Mg4ScZn5 [P4/mmm, no. 123], (110) slab, 4.6 Å thick film | HSE06 | computed electronic band gap: 0.00 eV
LaRh2B2N [I4/mmm, no. 139], neutral rhodium vacancy, 30-atom supercell, referenced to the pure elements | r2SCAN+SOC (remark: doubtful: it includes the strain energy of another functional's geometry) | E_form: 2.92 eV
Cu2GeSSe2 [Cmc2_1, no. 36], (100) slab, 5.8 Å thick film | r2SCAN+rVV10 | electron affinity (EA): 4.33 eV
Ge2Bi2Se5 [P-3m1, no. 164], isolated sheet, 2-layer | r2SCAN+rVV10 | ⟨d_NN⟩: 2.826 Å | distance between the outermost atomic planes: 29.82 Å | average spacing between adjacent layers: 16.33 Å
cubic perovskite strontium ferrate(IV) [Pm-3m, no. 221], indium atom occupying an iron lattice site, 1 of 7 replaced | MS-B86bl (remark: doubtful: it includes the strain energy of another functional's geometry) | substitutional energy: 0.78 eV
Ir2Co3 [I4/mmm, no. 139] | r²SCAN | average DOS within approximately ±0.2 eV of the Fermi level: 1.065 states/eV per atom | spin polarization ratio near the Fermi energy: -44.20 % | highest spin magnetic moment among all atomic sites: 2.068 μ_B
TiNb2Si6 [C222, no. 21], (001) slab, 13.1 Å thick film | r²SCAN | ⟨d_NN⟩: 2.560 Å | film thickness (nucleus to nucleus): 10.94 Å | minimum interatomic distance: 2.543 Å
In3Se2 [R-3m, no. 166], phosphorus atom occupying a selenium lattice site, 1 of 14 replaced | r²SCAN | unit-cell parameter a: 4.096 Å | c-axis lattice parameter: 27.33 Å | avg. dopant–NN distance (6 neighbors): 2.797 Å | relative variation of the volume per atom: -1.879 %
Ti3Sn [Pm-3m, no. 221], chromium atom occupying a tin lattice site, 1 of 8 replaced | PBEsol | average DOS within approximately ±0.4 eV of the Fermi level: 1.326 states/eV per atom
Ti3C2Si [P6_3/mmc, no. 194], molybdenum atom occupying a silicon lattice site, 1 of 8 replaced | PET-MAD-S 1.6 (machine-learned potential) | substitutional energy: 2.04 eV
MnPd2Sn [Fm-3m] | PBEsol | mean atomic volume: 15.8 Å3/atom [experiment: volume = 16.25 Å³/atom (diffraction)]
Ti5Mo3C2N2 [C2, no. 5], phosphorus atom occupying a carbon lattice site (next to 3 Mo and 3 Ti), 1 of 6 replaced | r²SCAN | unit-cell parameter a: 5.972 Å | lattice parameter b: 8.726 Å | c-axis lattice parameter: 5.994 Å | avg. dopant–NN distance (6 neighbors): 2.279 Å | relative variation of the volume per atom: 2.837 %
Ti3CuGa3 [C2/m, no. 12] | r²SCAN | mean atomic volume: 15.3 Å3/atom
MnBiS2Br [C2/m, no. 12], (100) slab, 18.7 Å thick film | HSE06 (remark: not the ground state) | electron affinity (EA): 3.73 eV
Y2Ni6Al3Tl [C2/m] | r²SCAN | computed electronic band gap: 0.00 eV
AgGa4Al3 [C2/m, no. 12] | HSE12s | computed electronic band gap: 0.00 eV
Sb2Se2Te [R3m], Au substituting for Sb (next to 6 Se), 1 in 14 | PET-OMAD-S (machine-learned potential) (remark: doubtful: it includes the strain energy of another functional's geometry) | substitutional energy: 0.94 eV
LaRu2In2B [P4/mmm, no. 123], neutral helium in an interstitial position, 24-atom supercell, referenced to the pure elements | vdW-DF3-opt2 (remark: doubtful: it includes the strain energy of another functional's geometry) | E_form: 1.76 eV
Sr2Cu3Al6 [P-62m, no. 189] | PET-MAD-S 1.6 (machine-learned potential) | bulk elastic modulus: 61 GPa
CdSnAsSb [Cc, no. 9] | r²SCAN | mean atomic volume: 31.5 Å3/atom
Zn2In4Se7S [Pm, no. 6] | r2SCANh (remark: doubtful: it includes the strain energy of another functional's geometry) | enthalpy of mixing ΔH_mix from the R3m end members ZnIn2S4 and ZnIn2Se4: 4.123 meV per atom
Sn2Pt3S2Se8 [P3m1] | LDA | average DOS within approximately ±0.4 eV of the Fermi level: 0.165 states/eV per atom
KCaAs [P4/nmm, no. 129], neutral potassium vacancy, 24-atom supercell, referenced to the pure elements | PET-OMat-S (machine-learned potential) | E_form: 1.42 eV
TaRhSi [Pnma, no. 62], niobium atom occupying a tantalum lattice site, 1 of 8 replaced | PBEsol (remark: doubtful: the average over energy may be far from the value at the Fermi level itself, and can even change the other way) | average DOS within approximately ±0.4 eV of the Fermi level: 0.352 states/eV per atom
BeCN2 [I-4m2, no. 119], (100) slab, 5.9 Å thick film | HSE06 | computed direct band gap: 5.581 eV
diniobium carbide [P-3m1, no. 164], germanium atom occupying a carbon lattice site, 1 of 9 replaced | SevenNet-0 (machine-learned potential) | substitutional energy: 3.38 eV
Au8In [C2/m, no. 12] | PBEsol | minimum interatomic distance: 2.868 Å
Na2ZrCl6 [R-3], sheet, 1 layer | HSE06+D3(BJ) (remark: doubtful) | orientationally averaged effective hole mass (harmonic average): 5.742 m_e
Zn2OS [I-42d], (110) surface, 5.2 Å film | r²SCAN | computed electronic band gap: 2.38 eV [experiment: ZnO0.5S0.5 (alloy): band gap = 2.6 eV (film)]
InGaSeTe [R3m, no. 160], neutral indium vacancy (next to 1 Ga and 3 Te), periodic cell with 32 atoms | r2SCAN+D3(BJ) (remark: doubtful: the moment doesn't fit the electron count, so bands are partly filled on this k-mesh) | computed highest occupied to lowest unoccupied eigenvalue gap: 0.000 eV
Y3NiAlS7 [P6_3, no. 173] | r²SCAN | unit-cell parameter a: 9.563 Å | c-axis lattice parameter: 6.161 Å
Bi2OS2 [C2/m, no. 12] | HSE06 | computed electronic band gap: 2.14 eV [experiment: Bi2OS2 (tetragonal layered, CeOBiS2 type, P4/nmm): band gap = 0.99 eV (powder, diffuse reflectance)]